Computed values

Crystal  Space group  System  Theory  Result  measured
HgPbSeTe  P-6m2  -  DFT-r2SCAN  density of states within about 0.2 eV of the Fermi level 0.117 states/eV per atom  -
RuNO2F6  Cmmm  under an applied pressure of 1.5 GPa  PBEsol+DMFT  largest lasting moment of a d shell in the paramagnet 2.601 μB; largest instantaneous moment of a d shell 2.833 μB  -
ordered Ag2Te0.75Se0.25  P1  -  DFT-PBEsol  formation energy 0.0 eV/atom  -
Mg2Pd2Al  Immm  +1.5% uniaxial strain along [001]  DFT-PBEsol  lowest optical phonon at the zone centre (negative if imaginary) 85.42 cm⁻¹  -
Co2FeSb  I4/mmm  biaxially strained by -0.5% in the (001) plane  DFT-PBEsol  net magnetic moment 1.1 μB/atom  -
Cu2Ni3Lu  P6/mmm  -  HISS+SOC  density of states within about 0.4 eV of the Fermi level 0.385 states/eV per atom  -
magnesium germanium phosphide  I-42d  -  DD-r2SCANH  theoretical band gap 2.2 eV  MgGeP2 (sphalerite, F-43m): band gap = 2.0 eV
Mg2SnGeO6  R3  -  DFT-PBEsol  longitudinal speed of sound in a polycrystal 7.209 km/s; transverse speed of sound in a polycrystal 4.045 km/s; elastic Debye temperature 611.4 K  -
PtFe2  Cmmm  -  WC  net magnetic moment 1.9 μB/atom  -
CdP2  Pna21  -2.4% biaxial strain in the (001) plane  DFT-r2SCAN  energy relative to the unstrained cell 8.831 meV/atom; mean in-plane stress, positive in tension -2.559 GPa  -
barium titanate  R-3  -  DFT-HSE06  volume 14 Å³/atom  BaTiO3 (R3m): volume = 12.84 Å³/atom (diffraction)
InZn3ScO6  R3m  -  DFT-r2SCAN  density 5.467 g/cm³; mean distance to the nearest neighbour 1.990 Å; lattice constant a 3.384 Å; lattice constant c 41.53 Å; mean distance from the In site to its 5 nearest neighbours 2.051 Å  -